Calculated properties

compound, space group, case, functional, remark, result, expt.
Ru5Ni3, Cmmm, -, r²SCAN, -, N(E) within ~0.2 eV of EF 1.213 states/eV per atom, -
intermetallic NbMn2Ga, "Fm-3m, no. 225", -, AM05, -, N(E) within ~0.2 eV of EF 0.775 states/eV per atom; average band velocity magnitude at EF 2.179 10⁵ m/s; spin polarisation of the electronic states near the Fermi level -92.49 %; largest single-site spin moment (m_max) 1.148 μ_B, -
cadmium lead telluride (Cd4PbTe5), "R-3m, no. 166", at 4.5 GPa, mBEEF, doubtful, N(E) within ~0.2 eV of EF 0.240 states/eV per atom, -
B2 VRu, "Pm-3m, no. 221", at 8 GPa, DFT-LDA, -, N(E) within ~0.2 eV of EF 1.584 states/eV per atom; average band velocity magnitude at EF 3.167 10⁵ m/s, -
intermetallic La3RuSn, "Pm-3m, no. 221", at 2 GPa, LDA+SOC, -, N(E) within ~0.2 eV of EF 0.599 states/eV per atom, -
barium aluminum germanide (Ba3Al2Ge2), "Immm, no. 71", -, DFT-LDA, -, N(E) within ~0.2 eV of EF 0.565 states/eV per atom, -
silver nickel oxide (AgNiO2), "C2/c, no. 15", -, MS-PBEl, -, N(E) within ~0.2 eV of EF 0.163 states/eV per atom; spin polarisation of the electronic states near the Fermi level 99.73 %; largest single-site spin moment (m_max) 0.896 μ_B, "AgNiO2 (2H hexagonal, charge-ordered sqrt3 x sqrt3 cell, P6322): ordered moment = 1.522 μB (for Ni, 4 K, neutron powder diffraction)"
intermetallic PtFe4Ni3, "C2, no. 5", +4.5% uniaxial strain along [100], GGA-PBEsol, -, N(E) within ~0.2 eV of EF 0.999 states/eV per atom; spin polarisation of the electronic states near the Fermi level -55.67 %; largest single-site spin moment (m_max) 2.713 μ_B; strain energy 16.16 meV atom⁻¹; uniaxial normal stress (compression negative) 8.823 GPa, -
La2Ni4InSi3, P-4m2, -, DFT-LDA, -, N(E) within ~0.2 eV of EF 0.705 states/eV per atom, -
intermetallic Au5Sn, "R32, no. 155", -, r²SCAN, -, N(E) within ~0.2 eV of EF 0.267 states/eV per atom, -
cadmium silver arsenide (CdAg4As2), "R-3m, no. 166", on the lattice of MgAg4As2, GGA-PBEsol, -, N(E) within ~0.2 eV of EF 0.216 states/eV per atom, -
intermetallic LaCoZn3, "Pm-3m, no. 221", at 5 GPa, optB88-vdW+SOC, -, N(E) within ~0.2 eV of EF 0.770 states/eV per atom; largest single-site spin moment (m_max) 0.001 μ_B, -
intermetallic Cu7Tl, "Fm-3m, no. 225", -, HSE, -, N(E) within ~0.2 eV of EF 0.169 states/eV per atom, -
intermetallic CuAl5, "P-3m1, no. 164", -, rev-vdW-DF2, -, N(E) within ~0.2 eV of EF 0.413 states/eV per atom, -
RhGa2, Fm-3m, -, r²SCAN, -, N(E) within ~0.2 eV of EF 0.460 states/eV per atom; average band velocity magnitude at EF 8.742 10⁵ m/s; modulus of rigidity (Hill average) 22.89 GPa; E_VRH 65.01 GPa; elastic stiffness c11 157.5 GPa; elastic stiffness c12 124.2 GPa, -
NpCuSbO, "P4/nmm, no. 129", +5.4% shear strain between [110] and [001], r2SCAN+SOC, -, N(E) within ~0.2 eV of EF 0.794 states/eV per atom; largest single-site spin moment (m_max) 3.302 μ_B; max. abs. orbital moment on a single atom 1.544 μ_B, -
intermetallic Ir3AgCu4, "Cm, no. 8", -0.5% biaxial strain in the (001) plane, HSE, -, N(E) within ~0.2 eV of EF 0.720 states/eV per atom, -
intermetallic PdAl2, "Fm-3m, no. 225", -1.5% biaxial strain in the (110) plane, GGA-PBEsol, -, "N(E) within ~0.2 eV of EF 0.382 states/eV per atom; average band velocity magnitude at EF 10.54 10⁵ m/s; strain energy 3.673 meV atom⁻¹; average in-plane normal stress (+ tensile, − compressive) -2.596 GPa", -
CoPd7, Fm-3m, -, GGA-PBEsol, -, N(E) within ~0.2 eV of EF 1.643 states/eV per atom; spin polarisation of the electronic states near the Fermi level -50.41 %; modulus of rigidity (Hill average) 70.33 GPa; E_VRH 189.3 GPa; elastic stiffness c11 260.6 GPa; elastic stiffness c12 176.3 GPa, -
intermetallic Nb3Ru, "P4/mmm, no. 123", -, AM05, -, N(E) within ~0.2 eV of EF 0.555 states/eV per atom; average band velocity magnitude at EF 5.439 10⁵ m/s, -
intermetallic TaFe4Hg, "F-43m, no. 216", on the lattice of TaFe4Zn, SOGGA11, -, N(E) within ~0.2 eV of EF 0.830 states/eV per atom; spin polarisation of the electronic states near the Fermi level -5.94 %; largest single-site spin moment (m_max) 1.589 μ_B, -
intermetallic Sc3ZrNi2, "P4/mmm, no. 123", -, r²SCAN, -, N(E) within ~0.2 eV of EF 1.020 states/eV per atom, -
intermetallic MgRh6Pt, "C2/m, no. 12", at 2.5 GPa, GGA-PBEsol, -, N(E) within ~0.2 eV of EF 1.155 states/eV per atom, -
niobium boride (Nb3B4), "Immm, no. 71", +2.4% biaxial strain in the (010) plane, LDA (VWN), -, N(E) within ~0.2 eV of EF 0.302 states/eV per atom, -